Simulation summary

At the DFT (LDA) level, pyrite copper disulfide shows a mean atomic volume of 15.1 Å³ per atom. As measured, it has a volume of 16.17 Å³/atom (diffraction).